With MACE-MPA-0 (machine-learned potential), we obtain for As$_{O}$ (site 2 of 2) in PdSO$_{4}$ in C2/c (1 of 32 replaced) a substitution energy of 3.01 eV.

Calculations on Zr$_{8}$Au in I4/mmm with PET-OMAD-S (machine-learned potential) (remark: doubtful: it relaxed to a cell whose proportions differ from the given one's by over 8%) yield a bulk modulus of 94 GPa.

With DFT (PBEsol), we obtain for HfPtPdCu in I-4m2 an elastic constant C13 of 167.0 GPa, an elastic constant C33 of 302.8 GPa, an elastic constant C44 of 97.51 GPa, a Poisson's ratio (Hill average) of 0.329, a longitudinal speed of sound in a polycrystal of 4.553 km/s and a transverse speed of sound in a polycrystal of 2.298 km/s.

With HSE06 hybrid DFT, we obtain for a neutral Ta-on-V antisite in TaVFe4 in F-43m (24-atom cell) a density of states within about 0.4 eV of the Fermi level of 0.382 states/eV per atom, a spin polarisation near the Fermi level of 49.40 %, a net spin moment of the cell of 40.4 μB and a largest spin moment on one atom of 2.796 μB.

With PBEsol0, we obtain for a neutral Sn vacancy (site 1 of 2) in PbSnO3 in C2/c (40-atom cell) a computed widest gap near the Fermi level of 2.610 eV and a computed gap between filled and empty levels of 2.610 eV. When undoped PbSnO3 (Fd-3m) is measured, the band gap is 2.8 eV (powder, UV-vis diffuse reflectance).

With r2SCAN meta-GGA, we obtain for YBiO$_{3}$ in R-3 a volume of 15.5 Å³/atom.

Calculations on Mn$_{Ge}$ (site 2 of 2) in Ge$_{3}$N$_{4}$ in P31c (1 of 12 replaced) with r2SCAN meta-GGA yield a lattice constant a of 8.244 Å, a lattice constant c of 5.941 Å, a mean distance from the doped site to its 4 nearest neighbours of 1.844 Å and a change in volume per atom of 0.380 %.

With HSE12s, we obtain for the (001) surface of Sc2ZnN in Cmcm (13.3 Å film) a work function of 3.49 eV.

With HSE06 hybrid DFT, we obtain for a (0001)-oriented surface of MgAg$_{3}$ in P6$_{3}$/mmc (d$_{slab}$ = 9.5 Å) (remark: doubtful) a work function of 4.27 eV.

Calculations on Sr$_{2}$NiPt$_{3}$SiGe$_{3}$ in P-4m2 with MACE-MPA-0 (machine-learned potential) yield an energy of mixing from Sr2NiPt3Si4 and Sr2NiPt3Ge4 in the P-4m2 structure of 6.527 meV/atom.

With PET-OMat-S (machine-learned potential), we obtain for a neutral Se-on-S antisite (site 2 of 4) in a sheet of Hf5S8Se2 (30-atom cell, from the pure elements) a formation energy of 0.38 eV.

With DFT (PBEsol), we obtain for neutral V$_{N}$ in Ca$_{3}$GeN in Pm-3m (supercell size: 35 atoms) a density of states within about 0.4 eV of the Fermi level of 0.626 states/eV per atom.

Calculations on a (111)-oriented surface of Fe$_{3}$As in Pm-3m (d$_{slab}$ = 8.3 Å) with PBEsol+DMFT yield a largest lasting moment of a d shell in the paramagnet of 1.969 μB, a largest instantaneous moment of a d shell of 2.429 μB and a mass enhancement of the quasiparticles of 4.721.

Calculations on neutral V$_{Ba}$ in BaGa$_{2}$Se$_{2}$Te$_{2}$ in Cccm (relative to the pure elements, supercell of 42 atoms) with r2SCAN meta-GGA yield a formation energy of 6.89 eV.

With HSE06 hybrid DFT, we obtain for the (101) surface of Ti4NbGe3 in I4/mcm (11.3 Å film) a density of states within about 0.2 eV of the Fermi level of 0.527 states/eV per atom.

With r2SCAN meta-GGA, we obtain for a (101)-oriented surface of Nb$_{2}$MoGa$_{2}$ in P4/mbm (d$_{slab}$ = 9.3 Å) a density of states within about 0.2 eV of the Fermi level of 0.613 states/eV per atom.

With vdW-DF-C09, we obtain for Pd$_{3}$TlH in Pm-3m a density of states within about 0.4 eV of the Fermi level of 0.138 states/eV per atom.

With optB88-vdW, we obtain for W$_{V}$ (site 2 of 2) in V$_{4}$InC$_{2}$Sb in P-6m2 (1 of 16 replaced) a density of states within about 0.4 eV of the Fermi level of 0.797 states/eV per atom.

With DFT (PBEsol), we obtain for Tl$_{In}$ (next to 4 P) in AgIn$_{3}$P$_{2}$Se$_{2}$ in P-4m2 (1 of 12 replaced) a substitution energy of 0.84 eV.

With B1WC, we obtain for NaLi$_{2}$Sb in Fm-3m a computed widest gap near the Fermi level of 1.420 eV and a computed gap between filled and empty levels of 1.420 eV.

Calculations on Li$_{Be}$ in SrBeF$_{4}$ in P2$_{1}$/c (1 of 8 replaced) with DFT (PBEsol) yield a net spin moment of the cell of 1 μB and a largest spin moment on one atom of 0.244 μB.

Calculations on Pb$_{Sn}$ in Ca$_{2}$SnGeTe$_{4}$ in P2/m (1 of 4 replaced) with r2SCAN meta-GGA yield a lattice constant a of 7.731 Å, a lattice constant b of 4.456 Å, a lattice constant c of 7.782 Å, a mean distance from the doped site to its 6 nearest neighbours of 3.209 Å and a change in volume per atom of 0.496 %.

With r2SCAN meta-GGA, we obtain for Mg substituting for Li in LiCN in Pnma (1 in 16) a net spin moment of the cell of 1 μB and a largest spin moment on one atom of 0.053 μB.

Calculations on neutral Al$_{Pd}$ (8-fold site) in Mg$_{3}$Pd$_{4}$Al$_{2}$ in P-3m1 (relative to the pure elements, supercell of 36 atoms) with TM (remark: doubtful: it includes the strain energy of another functional's geometry) yield a formation energy of 1.36 eV.